DFT results

| compound | symmetry | lab value | functional | average volume per atom [Å³ per atom] |
|---|---|---|---|---|
| HgIn₂S₄ | Fd-3m, no. 227 | volume 22.57 Å³/atom (diffraction) | DFT (PBE) | 24.1 |
| B3 AlAs | - | volume 22.67 Å³/atom (diffraction) | revTPSS | 22.8 |
| B2 TiRu | Pm-3m | volume 14.42 Å³/atom (diffraction) | DFT (r2SCAN) | 14.4 |
| RTP (RbTiO(PO₄)) | - | volume 13.91 Å³/atom (293 K, diffraction) | revTPSS | 14.2 |
| NiAs-type PtPb | - | volume 21.49 Å³/atom (diffraction) | DFT (LDA) | 21.4 |
| δ-Er₂S₃ | - | volume 22.95 Å³/atom (diffraction) | r²SCAN+D4 | 22.9 |
| NaLuS₂ | R-3m, no. 166 | volume 21.69 Å³/atom (300 K, diffraction) | PBE+D3 | 21.0 |
| KAg₂PS₄ | I-42m, no. 121 | volume 22.56 Å³/atom (diffraction) | AM05 | 22.4 |